Simulation summary

orthorhombic GaRbSi₂O₆ in C222₁ by r2SCAN meta-GGA => volume 15.8 Å³ per atom
spinel ZnGa2O4 in Fd-3m by r2SCAN+rVV10 => volume 10.2 Å³ per atom
rhombohedral barium hexachloroplatinate(IV) (BaPtCl$_6$) in R-3, no. 148 by r2SCAN meta-GGA => volume 27.9 Å³ per atom
orthorhombic Li$_4$MnZr$_2$Cl$_{12}$ in Cmmm, no. 65 by r2SCAN+rVV10 => volume 21.3 Å³ per atom
rhombohedral Cd$_2$ZnTeO$_6$ in R3, no. 146 by r2SCAN meta-GGA => volume 12.3 Å³ per atom
InI2Cl in I4/mmm by r2SCAN+rVV10 => volume 34.5 Å³ per atom
rhombohedral Li$_3$MgPd$_2$Ge$_2$ in R3m, no. 160 by r2SCAN meta-GGA => volume 14.3 Å³ per atom
monoclinic Al$_3$AsSeS$_2$ in Pm, no. 6 by r2SCAN meta-GGA => volume 22.8 Å³ per atom
cubic Laves phase LuCo2 in Fd-3m by r2SCAN meta-GGA => volume 14.6 Å³ per atom [experiment: volume 15.06 Å³/atom (diffraction)]
tetragonal lithium calcium germanate (Li$_2$CaGeO$_4$) in I-42m, no. 121 by r2SCAN meta-GGA => volume 10.8 Å³ per atom [experiment: volume 10.89 Å³/atom (diffraction)]
tetragonal SnTaNF$_4$ in P4, no. 75 by r2SCAN meta-GGA => volume 16.2 Å³ per atom
tetragonal K$_3$Li$_2$Bi$_4$ in I4/mmm, no. 139 by r2SCAN+rVV10 => volume 29.1 Å³ per atom
hexagonal ordered Ba$_{0.5}$Sr$_{0.5}$PtC$_3$ in P6mm, no. 183 by r2SCAN meta-GGA => volume 15.7 Å³ per atom
cubic Th$_3$SnC in Pm-3m, no. 221 by r2SCAN meta-GGA => volume 26.1 Å³ per atom
β-sodium tetrahydridoborate in P4$_2$/nmc, no. 137 by r2SCAN+rVV10 => volume 8.7 Å³ per atom
Li2NiUO4 in Imm2 by r2SCAN+U => volume 10.7 Å³ per atom
tetragonal Li$_2$BaPd$_2$ in P4/mmm, no. 123 by DFT (PBEsol) => volume 20.5 Å³ per atom
chalcopyrite NaPN$_2$ in I-42d, no. 122 by r2SCAN meta-GGA => volume 10.8 Å³ per atom [experiment: volume 10.78 Å³/atom (diffraction)]
trigonal Zr$_2$NI$_2$ in P-3m1, no. 164 by r2SCAN+rVV10 => volume 22.4 Å³ per atom
rhombohedral ordered K$_{0.5}$Na$_{0.5}$NbO$_3$ in R3, no. 146 by r2SCAN meta-GGA => volume 12.7 Å³ per atom
tetragonal CsInBr$_2$Cl in I4/mmm, no. 139 by r2SCAN+rVV10 => volume 35.5 Å³ per atom
CsBaOs4P4 in P4/mmm by r2SCAN meta-GGA => volume 21.5 Å³ per atom
monoclinic sodium hexafluoroarsenate(V) (NaAsF$_6$) in Cm, no. 8 by r2SCAN meta-GGA => volume 15.4 Å³ per atom
β-disilver telluride by r2SCAN+rVV10 => volume 22.5 Å³ per atom [experiment: volume 22.58 Å³/atom (295 K, diffraction)]